How well do first-principles methods describe AmI3O9 (P21/c)?

Volume: calculated: DFT (r2SCAN) 15.38 Å³/atom | measured: 15.85 Å³/atom (293 K, diffraction); 15.39 Å³/atom (203 K, diffraction)